Computed values

cubic BaSi2 / HSE / calculated band gap 0.4 eV [experiment: BaSi2 (Pnma): band gap 1.24 eV (diffuse reflectance)]
tetragonal Fe2 Pt3 V1 [#123] / GGA-PBEsol / lattice constant a 2.686 Å / lattice constant c 11.23 Å / density 15.33 g/cm³ / mean distance to the nearest neighbour 2.656 Å / mean distance from Pt to its 12 nearest neighbours 2.673 Å
hexagonal Au1 Cu5 [#189], (10-10) surface, d_slab = 15.6 Å / r2SCAN+SOC (remark: doubtful: it includes the strain energy of another functional's geometry) / surface energy 1.6 J/m²
TiIn [Pmma], (100) surface, 9.7 Å film / HSE / calculated band gap 0.0 eV
TiW2AgAl5 [Fmm2] / SG4 / density of states within about 0.2 eV of the Fermi level 0.748 states/eV per atom
trigonal As3 In8 P5 [#156] / r²SCAN / lattice constant a 4.221 Å / lattice constant c 27.75 Å
tetragonal Co1 Pt2 [#139], (110) surface, d_slab = 5.7 Å / HSE03 (remark: doubtful: it includes the strain energy of another functional's geometry) / surface energy 2.1 J/m²
AuCu5Sn3Bi3 [P3m1], neutral Sn vacancy (site 2 of 3), 36-atom cell, from the pure elements / r2SCAN+SOC (remark: doubtful: it includes the strain energy of another functional's geometry) / formation energy 1.3 eV
tetragonal Ba1 Cu1 P1 S4 [#82], (100) surface, d_slab = 13.5 Å / HISS / ionization potential 6.1 eV
V2Ti2O7 [P-1] / r²SCAN / calculated band gap 0.6 eV
InAlN2 [P3m1], neutral Al-on-In antisite, 36-atom cell / r²SCAN / mean outward shift of the defect site's first shell of neighbours -0.202 Å / largest shift of a host atom 0.222 Å
monoclinic Mg6 S5 Se1 [#12], phosphorus substituting for sulfur (site 2 of 3), 1 out of 20 / HSE / lattice constant a 6.393 Å / lattice constant b 11.15 Å / lattice constant c 6.460 Å / mean distance from the doped site to its 6 nearest neighbours 2.651 Å / change in volume per atom 0.464 %
tetragonal Mn1 Ti2 V2 [#139], (101) surface, d_slab = 11.8 Å / optPBE-vdW (remark: doubtful: it includes the strain energy of another functional's geometry) / surface energy 2.4 J/m²
tetragonal Hg4 Pt4 Zr1 [#139] / MACE-MPA-0 (machine-learned potential) / elastic constant C44 15.16 GPa / highest zone-centre vibration of the computed cell 166.6 cm⁻¹ / Poisson's ratio (Hill average) 0.433 / longitudinal speed of sound in a polycrystal 3.147 km/s / transverse speed of sound in a polycrystal 1.079 km/s / elastic Debye temperature 138.3 K
rhombohedral S5 Se1 Te1 Zn7 [#160], neutral native sulfur interstitial, 42-site supercell, all Δμ = 0 relative to the elemental phases / GGA-PBEsol / formation energy 1.1 eV
orthorhombic As1 Ga6 In2 P1 Sb6 [#44] / r²SCAN / volume 28 Å³ per atom
trigonal Br6 Cr1 Mg1 Rb1 [#149] / HSE / net magnetic moment 0.3 μB per atom
monoclinic Ag1 Ca2 Se4 Y1 [#10], neutral silver vacancy, 32-site supercell, all Δμ = 0 relative to the elemental phases / AM05 (remark: doubtful: it includes the strain energy of another functional's geometry) / formation energy 0.4 eV
cubic Ni1 Y2 Zn1 [#225], (110) surface, d_slab = 7.3 Å / LDA / work function 2.9 eV
monoclinic Li1 Na1 O2 Zn1 [#12], (100) surface, d_slab = 10.5 Å / LDA (remark: doubtful: it includes the strain energy of another functional's geometry) / surface energy 0.6 J/m²
tetragonal Cr1 N2 Nb2 Ru1 [#99], (110) surface, d_slab = 8.5 Å / HSE / work function 3.7 eV
rhombohedral Ag1 Al3 Ti1 [#160], neutral aluminum-on-titanium antisite defect, cell size N_atoms = 35 / LDA / density of states within about 0.4 eV of the Fermi level 0.505 states/eV per atom
hexagonal Au3 Cu3 Ga1 [#176], (0001) surface, d_slab = 6.7 Å / vdW-DF3-opt1 / density of states within about 0.2 eV of the Fermi level 0.421 states/eV per atom
orthorhombic Bi1 Mo1 O4 [#30], (010) surface, d_slab = 5.4 Å / HSE / largest spin moment on one atom 0.732 μB